Computed values

FeNiP (space group P-62m) by BEEF-vdW → density of states within about 0.2 eV of the Fermi energy 0.672 states/eV per atom, near-EF spin polarization -63.20 %, highest spin moment of any atom 1.474 μ_B
Hf3In (space group P63/mmc) by LAK → density of states within about 0.2 eV of the Fermi energy 0.619 states/eV per atom
Au2Nb3 (space group I4/mmm), -1% equibiaxial strain in (001) by r2SCAN → volume per atom 17.5 Å³ per atom; vs expt.: unstrained Au2Nb3 (I4/mmm): volume 17.34 Å³/atom (diffraction)
F4In2Sn (space group I4/mmm), at the lattice parameters of In2PbF4 by HSE06 → strong-absorption edge at α = 10 × 10⁴ cm⁻¹ 2.943 eV, R(589 nm) 19.23 %, RI at 589 nm 2.562, k (589 nm) 0.000, RI at 193 nm 1.466, k (193 nm) 0.851